Task: estimate the HSE06 result for TiSSe (P3m1) (on the lattice of HfSSe).
Answer: computed E_gap 0.98 eV

Q: What does PBEsol give for an ultrathin sheet of ZrPI?
A: The average electron effective mass is 0.57 m_0.

Q: What does PBEsol give for orthorhombic Ti2GeO6 (C222) (-1.2% axial strain in the [100] direction)?
A: The cell parameter a is 5.591 Å, the b is 9.717 Å, the unit-cell edge length c is 6.210 Å, the crystal density is 2.602 g/cc, the mean NN distance is 1.770 Å and the minimum first-shell distance around Ge is 1.743 Å.

Q: What does PBE give for Au2Cu2In3Sn (Pmm2)?
A: The electronic DOS in a window of about ±0.2 eV centered on the Fermi energy is 0.332 states/eV per atom.

Task: estimate the PBE result for CaPd2P2 (I4/mmm).
Answer: crystal density 6.156 g/cc, mean NN distance 2.499 Å, cell parameter a 4.187 Å, unit-cell edge length c 9.690 Å and avg. NN distance at the P site (5 neighbors) 2.421 Å
Measurements on it find a = 4.138 Å (powder X-ray diffraction).

Task: estimate the PBE+D3(BJ) result for trigonal ZnAl2SnO6 (P-3m1) (remark: doubtful).
Answer: Hill-averaged shear modulus GH 53.94 GPa, Young's modulus (Voigt–Reuss–Hill average) 135.0 GPa, elastic modulus C11 281.7 GPa, elastic modulus C12 111.2 GPa, elastic modulus C13 52.73 GPa and elastic modulus C33 63.55 GPa

Q: What does GFN1-xTB (tight binding) give for 15R-SiC (uniaxial [0001] strain of +1%, laterally clamped)?
A: The average electron effective mass is 0.56 m_0.
Experiment gives unstrained SiC (15R, R3m) an electron mass of 1 m_e.

Q: What does PBE+D3(BJ) give for monoclinic Ta2NbTe6 (Cm) ((100)-plane biaxial strain: -0.75%)?
A: The cell parameter a is 14.54 Å, the b is 3.572 Å, the unit-cell edge length c is 9.138 Å, the crystal density is 9.044 g/cc, the mean NN distance is 2.737 Å and the minimum first-shell distance around Nb is 2.668 Å.

Q: What does PBE give for monoclinic Ge4S3Se5 (C2) ((001)-plane biaxial strain: -1%)?
A: The average volume per atom is 27.6 Å³/atom.

Task: estimate the PBE result for tetragonal SnSi3 (P-4m2) ([001]–[100] shear strain: +1.2%).
Answer: computed Eg (direct) 0.490 eV

Q: What does GW (G₀W₀@PBE) give for rhombohedral Al3GaO6 (R3) (at 12 GPa)?
A: The computed E_gap is 7.99 eV.
In the lab, Al3GaO6 (alloy, R-3c) shows a band gap of 7.88 eV (film, XPS energy-loss onset).

Task: estimate the PBEsol result for rhombohedral AgCu3Co2Sb2 (R3m).
Answer: net spin moment 0.04 μB/atom

Q: What does PBEsol give for rhombohedral PbZnSe2 (R-3m) (biaxially strained by -3.6% in the (0001) plane, cell otherwise fixed)?
A: The mean NN distance is 2.697 Å, the minimum first-shell distance around Se is 2.608 Å and the longest Se–X distance (X = first-shell neighbor) is 2.964 Å.

Task: estimate the r2SCAN+D3(BJ) result for In3GaSe4 (P3m1) (+1% biaxial strain in the (10-10) plane).
Answer: computed E_gap 0.69 eV

Task: estimate the r2SCAN result for monoclinic PdNiGeSi (Pm) (-3% axial strain in the [100] direction).
Answer: longest Pd–X distance (X = first-shell neighbor) 3.003 Å and mean transverse normal strain 1.170 %

Q: What does r2SCAN give for tetragonal Li2BiVO6 (P4/m) (remark: doubtful)?
A: The electronic DOS in a window of about ±0.2 eV centered on the Fermi energy is 0.064 states/eV per atom.

Q: What does PBEsol give for orthorhombic WNbO4 (Cmmm) (constrained to the WVO4 lattice)?
A: The electronic DOS in a window of about ±0.2 eV centered on the Fermi energy is 0.502 states/eV per atom.

Task: estimate the SevenNet-0+D3(BJ) (machine-learned potential) result for monoclinic BiSb3SeTe5 (Cm).
Answer: Hill-averaged shear modulus GH 12.45 GPa, Young's modulus (Voigt–Reuss–Hill average) 34.04 GPa and Hill-averaged Poisson ratio 0.367

Q: What does PBE give for Sc2InAl2N5 (R-3m) (-1.2% biaxial strain in the (11-20) plane)?
A: The harmonic average of the effective mass of holes over crystal directions is 0.614 m_0, the strain-induced change in total energy is 4.686 meV atom⁻¹ and the mean biaxial stress (tension positive) is -5.805 GPa.

Task: estimate the r2SCAN+rVV10 result for an ultrathin sheet of ZrTiSnS6 (constrained to the ZrTiSnSe6 lattice).
Answer: ionisation energy 7.00 eV

Task: estimate the r2SCAN result for hexagonal NaNbS2 (P63/mmc) ((10-10)-plane biaxial strain: +3%) (remark: without LO-TO splitting).
Answer: highest optical phonon frequency at Γ 398 cm-1

Q: What does MACE-MPA-0 (machine-learned potential) give for cubic AlGaAs2 (F-43m)?
A: The average volume per atom is 23.5 Å³/atom.

Task: estimate the HSE06@PBE result for an ultrathin sheet of WSeTe (+1.2% in-plane biaxial strain) (remark: doubtful).
Answer: conduction band minimum below the vacuum level 3.84 eV

Q: What does SevenNet-0 (machine-learned potential) give for monoclinic VTaGe2Si2 (C2)?
A: The E_form is -0.32 eV atom⁻¹.